First-principles data

* Ga<sub>3</sub>Al<sub>2</sub>AsSb<sub>4</sub> (space group R3m), -0.8% [0001] uniaxial strain: PET-MAD-S 1.6 (machine-learned potential) strain-induced change in total energy 0.574 meV per atom, uniaxial stress σ (positive in tension) -0.799 GPa
* lanthanum sulfide (LaS<sub>2</sub>) (space group C2/m): HSE06 calculated band gap 2.75 eV
* Ti3Zn (space group P63/mmc): PET-OMat-S (machine-learned potential) (remark: without LO-TO splitting) ω<sub>max</sub>(Γ) 264 cm-1
* sodium lithium silver carbide (Na<sub>2</sub>LiAg<sub>3</sub>C<sub>6</sub>) (space group R32), +1.5% [11-20] uniaxial strain: r²SCAN (remark: without LO-TO splitting) ω<sub>max</sub>(Γ) 2010 cm-1
* barium lanthanum niobium oxide (Ba<sub>2</sub>LaNbO<sub>6</sub>) (space group C2/m), -2% [100] uniaxial strain: HSE06 average volume per atom 15.9 Å³ per atom; vs measured: unstrained Ba2LaNbO6 (C2/m): volume 15.61 Å³/atom (300 K, diffraction)
* barium strontium carbide (BaSrC<sub>4</sub>) (space group P-1): r2SCAN+D3(BJ)-ATM effective mass of electrons 0.53 m₀
* rock-salt ScS (space group Fm-3m): LDA DOS within ~0.4 eV of E<sub>F</sub> 0.488 states/eV per atom
* Na<sub>2</sub>ScInI<sub>4</sub>Br<sub>2</sub> (space group P-1): PBEsol (remark: doubtful) effective mass of electrons 0.86 m₀
* CdZn<sub>3</sub>Se<sub>2</sub>Te<sub>2</sub> (space group R3m), +2.25% strain along the [11-20] axis, no transverse cell relaxation: Stillinger-Weber (force field) lowest zone-center optical phonon frequency (negative if imaginary) 44.04 cm-1
* YTiIr2Al (space group I-4m2): PBEsol lowest zone-center optical phonon frequency (negative if imaginary) 104.6 cm-1
* C54-TiSi<sub>2</sub>, -2.4% (001) biaxial strain: LDA DOS within ~0.2 eV of E<sub>F</sub> 0.371 states/eV per atom
* BaAl2O4 (space group I41/a): HSE06 formation energy per atom -2.69 eV per atom; vs measured: BaAl2O4 (P63): formation enthalpy -2324 kJ/mol (298 K, Kubaschewski's thermochemical tables)
* hafnium zirconium tin sulfide (HfZrSnS<sub>6</sub>) (space group R3): HSE06+D3(BJ) calculated minimum direct band gap 1.859 eV
* Zr-Au compound Zr<sub>2</sub>Au<sub>3</sub> (space group P4/nmm): vdW-DF-cx DOS within ~0.2 eV of E<sub>F</sub> 0.471 states/eV per atom
* SrMg<sub>2</sub>PAs (space group P3m1): PBEsol directional harmonic mean hole mass ⟨1/m<sub>h</sub>*⟩⁻¹ 0.289 m₀, G<sub>H</sub> 39.78 GPa, E<sub>VRH</sub> 95.79 GPa, stiffness matrix element C11 107.4 GPa, stiffness matrix element C12 32.87 GPa
* Ti-W-Ru compound Ti<sub>4</sub>WRu (space group P4/mmm): PBEsol average volume per atom 15.4 Å³ per atom
* alpha-Ga<sub>2</sub>O<sub>3</sub> (space group R-3c), +1% (10-10) biaxial strain: PBEsol lowest zone-center optical phonon frequency (negative if imaginary) 146.4 cm-1, average lattice thermal conductivity at room temperature 12.44 W/m·K, κ<sub>L</sub> (⊥ c, 300 K) 11.71 W/m·K, lattice thermal conductivity κ<sub>L</sub> along c at room temperature 13.91 W/m·K, directionally averaged lattice thermal conductivity at room temperature without isotope scattering 12.53 W/m·K; vs measured: unstrained Ga2O3 (β, C2/m): thermal conductivity 21 W/(m K)
* magnesium aluminum oxide (MgAl<sub>2</sub>O<sub>4</sub>) (space group Cmcm), +0.5% [001] uniaxial strain: PBEsol lowest zone-center optical phonon frequency (negative if imaginary) 112.8 cm-1, average electronic part of the relative permittivity 3.333, long-wavelength refractive index n<sub>∞</sub> averaged over polarisation directions 1.825; vs measured: unstrained MgAl2O4 (Fd-3m): electronic permittivity 3 (from n squared); unstrained MgAl2O4 (spinel, Fd-3m): refractive index 1.715 (typical value, natural gem)
* Rb2NaCaF6 (space group Fm-3m), at 3 GPa: HISS (remark: doubtful: a missing or small moment may come from starting with too little spin, or none) calculated band gap 0.00 eV
* BN (space group P-6m2), +1% [0001] uniaxial strain: GFN1-xTB (tight binding) lowest zone-center optical phonon frequency (negative if imaginary) 11.58 cm-1
* rubidium cadmium fluoride (Rb<sub>2</sub>CdF<sub>6</sub>) (space group Fm-3m): r²SCAN (remark: without LO-TO splitting) ω<sub>max</sub>(Γ) 472 cm-1
* HfZrZnAg (space group P4mm): HISS DOS within ~0.2 eV of E<sub>F</sub> 0.233 states/eV per atom, mean Fermi velocity ⟨v<sub>F</sub>⟩ 6.641 10⁵ m/s
* copper indium gallium oxide (Cu<sub>2</sub>InGaO<sub>4</sub>) (space group C2/m): PBEsol G<sub>H</sub> 47.28 GPa, E<sub>VRH</sub> 128.2 GPa, ν<sub>VRH</sub> 0.356, polycrystalline longitudinal elastic wave velocity v<sub>l</sub> 5.774 km s⁻¹, polycrystalline transverse sound velocity 2.732 km s⁻¹
* LaZnPN (space group R3m): HSE06 formation energy per atom -0.68 eV per atom